At the PET-OMat-S (machine-learned potential) level, TiCuNi2 (R3m) shows a shear modulus (Hill average) of 40.17 GPa, a Young's modulus (Hill average) of 110.6 GPa, an elastic constant C11 of 220.0 GPa, an elastic constant C12 of 110.8 GPa, an elastic constant C13 of 101.4 GPa and an elastic constant C33 of 289.0 GPa.

At the AM05 level, HfTaC2 (P4/mmm) shows a density of states within about 0.2 eV of the Fermi level of 0.266 states/eV per atom, a mean Fermi velocity of 8.034 10⁵ m/s, a shear modulus (Hill average) of 225.6 GPa, a Young's modulus (Hill average) of 541.9 GPa, an elastic constant C11 of 582.5 GPa and an elastic constant C12 of 207.3 GPa. When HfTaC2 (alloy, Fm-3m) is measured, the Young's modulus is 549 GPa (95.7% dense).

At the DFT (PBEsol) level, ordered AgInSe0.5Te1.5 (C2) (-2.4% equibiaxial strain in (001)) shows a longest distance from Te to its first shell of neighbours of 2.795 Å and a strain normal to the (001) plane of 2.951 %.

At the DFT (PBEsol) level, CaPtGa (Pnma) (+2% [100] uniaxial strain) shows a volume of 19.6 Å³/atom. Measurements on unstrained CaPtGa (Pnma) find a volume of 20.14 Å³/atom (diffraction).

At the HSE06@PBE level, ordered Mg0.5Cd0.5S (R3m) shows a theoretical smallest direct gap of 2.764 eV.

According to GLLB-SC, matlockite (PbFCl) (P4/nmm) (at 4 GPa) has a mean electron effective mass of 0.44 m_e.

According to DFT-LDA, Mg2CeCu9 (P63/mmc) (-2% equibiaxial strain in (11-20)) has a density of states within about 0.4 eV of the Fermi level of 0.844 states/eV per atom, an energy relative to the unstrained cell of 7.675 meV/atom and a mean in-plane stress, positive in tension of -4.622 GPa.

At the MACE-MPA-0 (machine-learned potential) level, ScNi6AsP3 (P-6m2) shows a shear modulus (Hill average) of 58.47 GPa and a Young's modulus (Hill average) of 156.1 GPa.

At the DFT (PBEsol) level, Zr2CoNiIn (Cmmm) shows a longest distance from Zr to its first shell of neighbours of 2.701 Å.

According to DFT (PBEsol), Mg4Zn3O7 (Cm) (-3% [001] uniaxial strain) has a hole mass (harmonic mean over directions) of 1.332 m_e, an energy relative to the unstrained cell of 7.760 meV/atom and a uniaxial stress, positive in tension of -8.407 GPa.

According to DFT (PBE), NbN (niobium mononitride) (Fm-3m) (keeping the ZrN lattice) has a density of states within about 0.2 eV of the Fermi level of 0.554 states/eV per atom, a mean Fermi velocity of 7.471 10⁵ m/s, a shear modulus (Hill average) of 83.58 GPa, a Young's modulus (Hill average) of 216.9 GPa, an elastic constant C11 of 348.8 GPa and an elastic constant C12 of 93.19 GPa. As measured, unstrained NbN (Fm-3m) has a shear modulus of 165 GPa (Voigt average of elastic constants measured by neutron scattering), a C11 of 608 GPa (295 K, neutron scattering) and a C12 of 134 GPa (295 K, neutron scattering). As measured, unstrained NbN (cubic, Fm-3m) has a Young's modulus of 360 GPa (298 K).

At the DFT-LDA level, GeBi4Te7 (P-3m1) (-1.5% [0001] uniaxial strain) shows an energy relative to the unstrained cell of 0.970 meV/atom and a uniaxial stress, positive in tension of -0.659 GPa.

At the PET-OMat-S (machine-learned potential) level, Sr2MnReBi4 (I-4m2) (remark: without LO-TO splitting) shows a highest zone-center phonon frequency of 181 cm-1.

According to DFT (PBE), alpha-lithium metaaluminate (R-3m) has a lowest optical phonon at the zone centre (negative if imaginary) of 235.8 cm⁻¹ and a mean electronic relative permittivity of 3.096.

According to revTPSS, ZrBeSi (P63/mmc) (-0.75% biaxial strain in the (10-10) plane) has an energy relative to the unstrained cell of 1.389 meV/atom and a mean in-plane stress, positive in tension of -2.284 GPa.

According to DFT (PBE), LuCdAlC2 (P-4m2) has a hole mass (harmonic mean over directions) of 0.635 m_e.